Computed values

Calculations on Ba2MnZnO2SeS [P3m1, trigonal] with DFT-r2SCAN yield a reciprocal of the direction-averaged inverse hole effective mass of 0.557 mₑ and a max. atomic spin moment ms of 4.373 μ_B.

Calculations on NiWO4 [P2/c, monoclinic] with mBJ yield a max. atomic spin moment ms of 1.797 μ_B. Experiment gives it an ordered moment of 2.25 μB (for Ni, by neutron diffraction, on a single crystal).

Calculations on CaLaPt2Si4 [Amm2] with DFT-r2SCAN yield a density of 7.367 g/cc, a mean nearest-neighbour (NN) spacing of 2.615 Å, an a of 4.184 Å, a unit-cell parameter b of 4.320 Å, a lattice constant c of 17.00 Å and an average distance from the Pt site to its 5 nearest neighbors of 2.439 Å.

Calculations on Ga3Se3S [R-3m, rhombohedral] with DFT (LDA) (remark: doubtful: it includes the strain energy of another functional's geometry) yield an E_f of -0.5 eV/atom.

With SCAN+rVV10, we obtain for Cs4ZnCdSb2H2 [Pm, monoclinic] (uniaxially strained by +1% along [001]) a calculated electronic band gap of 1.4 eV.

With DFT-PBEsol, we obtain for Pb2CaB2Se6 [C2/m, monoclinic] an E_f of -0.5 eV/atom.

Calculations on MgZnO2 [I-42d] (+1.5% biaxial strain in the (001) plane) with DFT-PBEsol yield an ε⊥ (normal to the (001) plane) of -2.277 %.

With N12, we obtain for CdZrO3 [R-3c, rhombohedral] (remark: without LO-TO splitting) a highest Γ-point phonon frequency of 756 cm^-1.

Calculations on TiZrSnSe6 [P312] with DFT-HSE06 yield a calculated electronic band gap of 0.5 eV.

With DFT-HSE06, we obtain for CsRbBr2F4 [R-3m, rhombohedral] a calculated electronic band gap of 5.0 eV.

With rigid-ion Morse (force field), we obtain for Sr2GeO4 [Fddd] (-0.8% uniaxial strain along [100]) a strain-induced change in total energy of 0.319 meV/atom and a uniaxial stress (+ tensile, − compressive) of -0.763 GPa.

Calculations on LaRhAuGa2 [P4/nmm, tetragonal] with DFT-r2SCAN yield a calculated electronic band gap of 0.0 eV.

Calculations on TiRu2Ni [P4/mmm] with DFT-r2SCAN yield a bulk modulus B0 of 250 GPa.

Calculations on NbRu4Ge3 [I4/mmm, tetragonal] with PET-OMat-S (machine-learned potential) yield an E_f of -0.2 eV/atom.

Calculations on Hf3Zr3PdSb2 [P-62m] with r2SCAN+rVV10 yield an E_f of -0.7 eV/atom.

With DFT-r2SCAN, we obtain for Pt2Ga [P63/mmc, hexagonal] a V/N of 15 Å^3/atom. Measurements on Pt2Ga (Pmma) find a volume of 14.67 Å³/atom (diffraction).

Calculations on orthorhombic BeSiN2 with DFT-PBEsol yield a longest N bond length in the first coordination shell of 1.776 Å.

With MACE-MPA-0 (machine-learned potential), we obtain for Cu4Se3 [I41/amd, tetragonal] an elastic constant C44 of 2.41 GPa and a Poisson's ratio νH in the Hill approximation of 0.446.

Calculations on BaCa3Rh6Cu2 [R3m, rhombohedral] (uniaxially strained by -1.2% along [0001]) with DFT-r2SCAN yield a near-Fermi-level density of states (DOS, window half-width ≈ 0.4 eV) of 0.867 states/eV per atom, a strain-induced change in total energy of 1.003 meV/atom and a uniaxial stress (+ tensile, − compressive) of -1.577 GPa.

With MS-B86bl, we obtain for La2Pd2In [P4/mbm] a near-Fermi-level density of states (DOS, window half-width ≈ 0.2 eV) of 0.559 states/eV per atom.

Calculations on Sr2CaSnO [P4/mmm, tetragonal] with DFT-PBEsol yield an E_f of -1.6 eV/atom.

Calculations on C14H12N2Se4 [P-1, triclinic] with HSE06+D3(BJ) (remark: doubtful: it includes the strain energy of another functional's geometry) yield an E_f of 0.1 eV/atom.

With DFT-PBEsol, we obtain for Si-III (uniaxially strained by -1.5% along [110]) a strain-induced change in total energy of 2.050 meV/atom and a uniaxial stress (+ tensile, − compressive) of -2.415 GPa.

Calculations on TiVO3 [R3c, rhombohedral] with DFT-r2SCAN yield a V/N of 10 Å^3/atom.

Calculations on MgCd4Zn3Se8 [P3m1, trigonal] with MS-B86bl (remark: doubtful: it includes the strain energy of another functional's geometry) yield an E_f of -0.7 eV/atom.

Calculations on Mn2Fe3Co5 [P4/mmm, tetragonal] with DFT-PBEsol (remark: doubtful) yield a near-EF spin polarization of 24.37 %.

With r2SCAN+rVV10, we obtain for Co3PdGe4 [C2/m, monoclinic] a near-Fermi-level density of states (DOS, window half-width ≈ 0.2 eV) of 0.559 states/eV per atom.

With DFT-PBEsol, we obtain for Ca4Ga3Ge [Pmm2] (on the lattice of Sr4Ga3Ge) a near-Fermi-level density of states (DOS, window half-width ≈ 0.2 eV) of 0.633 states/eV per atom.

With DFT-r2SCAN, we obtain for Zn6S2Se3Te [Pm] a density of 5.040 g/cc, a mean nearest-neighbour (NN) spacing of 2.402 Å, an a of 6.911 Å, a unit-cell parameter b of 4.004 Å, a lattice constant c of 9.774 Å and a β (conventional cell) of 90.20 deg.

Calculations on Co3GeSi [Cmcm, orthorhombic] with DFT-PBEsol yield an a of 2.797 Å, a unit-cell parameter b of 11.62 Å, a lattice constant c of 7.209 Å, a density of 7.865 g/cc, a mean nearest-neighbour (NN) spacing of 2.295 Å and a shortest Si–X distance (X in the first shell) of 2.266 Å.

With rVV10, we obtain for VSnPtSe6 [Cm, monoclinic] (magnetic moments reversed on every other (110) plane) a net magnetic moment μ of 0.0 μB per atom.

Calculations on Cs3SO4Cl [P-43m] with SevenNet-l3i5 (machine-learned potential) yield a bulk modulus B0 of 31 GPa.